Computed values

[PBE+D3] indium gallium sulfide (InGaS2), free-standing 2D crystal, bilayer, 180° twist, S on top of In (remark: doubtful): ionisation energy = 6.33 eV
[PET-OMat-S (machine-learned potential)] platinum nickel germanide (PtNiGe2) (space group #26): E_form = -0.38 eV/atom
[DFT-PBE] Ag (space group #225): mean atomic volume = 17.8 Å³ per atom; vs experimental value: volume 17.05 Å³/atom (293 K, diffraction)
[PET-OMat-S (machine-learned potential)] MoGeSi (space group #63): isotropic shear modulus μ (Hill approximation) = 140.2 GPa, isotropic Young's modulus in the Voigt–Reuss–Hill (VRH) scheme = 332.5 GPa, maximum zone-centre phonon frequency ω_max of the modelled cell = 344.4 cm⁻¹, ν (Hill average) = 0.185, vL (polycrystal) = 6.941 km/s, transverse sound velocity vt of the polycrystalline aggregate = 4.314 km/s
[DFT-PBEsol] GaInSbAs (space group #160): lattice parameter a = 4.316 Å, c-axis lattice parameter = 21.12 Å, volumetric mass density = 5.572 g/cm^3, mean nearest-neighbour (NN) spacing = 2.548 Å, average distance between Ga and its 4 nearest neighbours = 2.597 Å
[HSEsol] magnesium chloride (MgCl2), free-standing 2D crystal, two monolayers in the same orientation, chlorine above chlorine: calculated smallest valence-to-conduction band gap at the same k-point = 7.223 eV
[DFT-PBE] Ti2SeS (space group #26), 1/1 superlattice (remark: doubtful: the average over energy may be far from the value at the Fermi level itself, and can even change the other way): DOS within ~0.4 eV of EF = 0.598 states/eV per atom
[r2SCAN+D3(BJ)] Janus SnSSe (remark: doubtful: it includes the strain energy of another functional's geometry): E_form = -0.49 eV/atom
[DFT-PBEsol] InBNSb (space group R3m): DOS within ~0.4 eV of EF = 0.129 states/eV per atom
[MACE-MPA-0 (machine-learned potential)] Hg2SiGeN4 (space group #156), 2/2 superlattice: mean atomic volume = 13.4 Å³ per atom
[rSCAN] zirconium sulfide (ZrS2), free-standing 2D crystal, parallel-stacked bilayer with S directly above non-interfacial S: electron affinity (EA) = 5.44 eV
[DFT-PBE] SnNi3 intermetallic (space group #59) (remark: doubtful: it includes the strain energy of another functional's geometry): E_form = -0.16 eV/atom; vs experimental value: SnNi3 (LT, P63/mmc): formation enthalpy -0.243 eV/atom (298 K)
[PBE+D3(BJ)] BiSbSTe2, free-standing 2D crystal, 2L, parallel, top-layer Te over bottom-layer Sb (remark: doubtful): electron affinity (EA) = 5.41 eV
[DFT-PBEsol] magnesium cadmium mercury selenide (MgCdHg4Se6) (space group #5), 1/1 superlattice: volumetric mass density = 7.862 g/cm^3, mean nearest-neighbour (NN) spacing = 2.548 Å, lattice parameter a = 7.214 Å, unit-cell edge length b = 4.239 Å, c-axis lattice parameter = 19.58 Å, interaxial angle β in the conventional cell = 94.60 degrees
[GFN1-xTB (tight binding)] GaInPAs (space group #115), 2/2 superlattice: mean atomic volume = 24.5 Å³ per atom
[DFT-HSE06] platinum selenide (PtSe2), free-standing 2D crystal, double layer, interlayer rotation 180°, Se over a subsurface Se site (remark: doubtful): electron affinity (EA) = 4.41 eV